{"formula": "ZrO2", "sg": "P42/nmc", "case": "-0.5% uniaxial strain along [110]", "xc": "GGA-PBE", "lowest optical phonon at the zone centre (negative if imaginary) [cm⁻¹]": 75.51}
{"formula": "pyrite-type NiAs2", "sg": "Pa-3", "xc": "PET-OMAD-S (machine-learned potential)", "bulk modulus [GPa]": 122}
{"formula": "Si3CGe2", "sg": "I-4m2", "xc": "vdW-DF-cx", "formation energy [eV per atom]": 0.3}
{"formula": "In3GaSe2S2", "sg": "P3m1", "case": "+1.5% biaxial strain in the (0001) plane", "xc": "PBE+D3(BJ)", "hole mass (harmonic mean over directions) [m_e]": 0.136, "energy relative to the unstrained cell [meV/atom]": 3.103, "mean in-plane stress, positive in tension [GPa]": 1.256}
{"formula": "Na6S5O", "sg": "P31m", "xc": "GGA-PBEsol", "lattice constant a [Å]": 7.431, "lattice constant c [Å]": 5.207, "density [g/cm³]": 2.095, "mean distance to the nearest neighbour [Å]": 2.267, "shortest distance from Na to its first shell of neighbours [Å]": 2.327, "longest distance from Na to its first shell of neighbours [Å]": 3.168}
{"formula": "Mn2AlB2 MAB phase", "xc": "GGA-PBE", "volume [Å³ per atom]": 9, "experiment": "volume = 9.35 Å³/atom (diffraction)"}
{"formula": "Cs2Au2I3Cl3", "sg": "Fmm2", "case": "-1.2% uniaxial strain along [001]", "xc": "GGA-PBE", "remark": "doubtful", "energy relative to the unstrained cell [meV/atom]": 0.316}
{"formula": "ordered Hf0.75Zr0.25O2", "sg": "P-42m", "xc": "PET-MAD-S 1.6+D3(BJ) (machine-learned potential)", "remark": "without LO-TO splitting", "highest zone-center phonon frequency [cm⁻¹]": 734}
{"formula": "Ni3Pd", "sg": "C2/m", "xc": "GGA-PBEsol", "theoretical band gap [eV]": 0.0}
{"formula": "Sb2STe2", "case": "2D form, -0.75% biaxial strain in its plane", "xc": "GGA-PBEsol", "remark": "doubtful", "ionization potential [eV]": 4.8}
{"formula": "Ga2SbCl", "sg": "P-6m2", "xc": "DFT-LDA", "density of states within about 0.2 eV of the Fermi level [states/eV per atom]": 0.236}
{"formula": "GeSc2Se2Te2", "sg": "I-4m2", "xc": "AM05", "volume [Å³ per atom]": 26}
{"formula": "CSi2", "sg": "P-3m1", "xc": "GFN1-xTB (tight binding)", "shear modulus (Hill average) [GPa]": 65.33, "Young's modulus (Hill average) [GPa]": 167.7, "elastic constant C11 [GPa]": 204.9, "elastic constant C12 [GPa]": 37.86, "elastic constant C13 [GPa]": 104.5, "elastic constant C33 [GPa]": 336.0}
{"formula": "Pt", "sg": "Fm-3m", "xc": "GFN1-xTB (tight binding)", "volume [Å³ per atom]": 17, "experiment": "volume = 15.09 Å³/atom (diffraction)"}
{"formula": "ordered PbS0.25Te0.75", "sg": "Pm", "xc": "MACE-MPA-0 (machine-learned potential)", "formation energy [eV per atom]": -0.4}
{"formula": "ordered Mg0.75Zn0.25O", "sg": "Pm-3m", "case": "+2.4% uniaxial strain along [111], other dimensions held", "xc": "GGA-PBEsol", "static dielectric constant": 14}
{"formula": "HfCoNiSi2", "sg": "I-4m2", "case": "+2.4% shear strain between [001] and [110]", "xc": "GGA-PBE", "net magnetic moment [μB per atom]": 0.2}
{"formula": "CoNiSi2", "sg": "Pmn21", "case": "+1% biaxial strain in the (001) plane", "xc": "PET-MAD-S 1.6 (machine-learned potential)", "volume [Å³ per atom]": 12}
{"formula": "Ga2BiSbSe3Te3", "case": "2D form", "xc": "DFT-LDA", "remark": "doubtful", "electron affinity [eV]": 4.9}
{"formula": "In2PN", "sg": "P-4m2", "case": "at 2 GPa", "xc": "GGA-PBE", "lattice constant a [Å]": 3.866, "lattice constant c [Å]": 5.447, "density [g/cm³]": 5.601, "mean distance to the nearest neighbour [Å]": 2.307, "mean distance from the In site to its 4 nearest neighbours [Å]": 2.372}
{"formula": "VPd3Ni2SiGe2", "sg": "Pm", "case": "+2.4% biaxial strain in the (001) plane, other dimensions held", "xc": "SevenNet-0 (machine-learned potential)", "remark": "doubtful: it relaxed to a cell whose proportions differ from the given one's by over 8%", "energy relative to the unstrained cell [meV/atom]": 15.85, "mean in-plane stress, positive in tension [GPa]": 7.227}
{"formula": "cubic perovskite CaSnO3", "sg": "Pm-3m", "xc": "GGA-PBEsol", "theoretical smallest direct gap [eV]": 2.273}
{"formula": "LiNbO3", "sg": "R-3", "case": "R3 order with 57% unlike pairs", "xc": "GGA-PBEsol", "energy relative to the R3c order [meV/atom]": 120.1}
{"formula": "Ga2PAs", "sg": "Cm", "case": "-1.6% uniaxial strain along [001]", "xc": "GGA-PBEsol", "mean electron effective mass [electron masses]": 0.16}
{"formula": "SnGe", "sg": "P63mc", "case": "+1.2% uniaxial strain along [0001]", "xc": "r²SCAN", "volume [Å³ per atom]": 29}
{"formula": "simple cubic Bi", "sg": "Pm-3m", "xc": "WC", "density of states within about 0.2 eV of the Fermi level [states/eV per atom]": 0.554, "mean Fermi velocity [10⁵ m/s]": 16.67}
{"formula": "PtSb", "sg": "P63/mmc", "case": "started as wurtzite", "xc": "WC", "theoretical band gap [eV]": 0.0, "experiment": "PtSb (B8_1, P63/mmc): band gap = 0 eV (a metal, no gap)"}
{"formula": "ordered Sc0.5In0.5N", "sg": "R-3m", "case": "+1.5% biaxial strain in the (0001) plane, other dimensions held", "xc": "AM05", "energy relative to the unstrained cell [meV/atom]": 7.675, "mean in-plane stress, positive in tension [GPa]": 6.683}
{"formula": "ordered In2S1.5Te1.5", "sg": "C2/m", "case": "-2% biaxial strain in the (100) plane", "xc": "r2SCAN+rVV10", "lattice constant a [Å]": 20.34, "lattice constant b [Å]": 3.885, "lattice constant c [Å]": 6.922, "density [g/cm³]": 5.716, "mean distance to the nearest neighbour [Å]": 2.654, "shortest distance from Te to its first shell of neighbours [Å]": 2.791}
{"formula": "NiCu7", "sg": "C2/m", "case": "-1.2% biaxial strain in the (001) plane", "xc": "GGA-PBEsol", "volume [Å³ per atom]": 11}
{"formula": "TiSiC2", "sg": "R3m", "case": "on the lattice of ZrSiC2", "xc": "GGA-PBEsol", "lowest optical phonon at the zone centre (negative if imaginary) [cm⁻¹]": 176.3}
{"formula": "perovskite KMgF3", "xc": "PET-OMat-S+D3(BJ) (machine-learned potential)", "volume [Å³ per atom]": 13, "experiment": "volume = 12.70 Å³/atom (diffraction)"}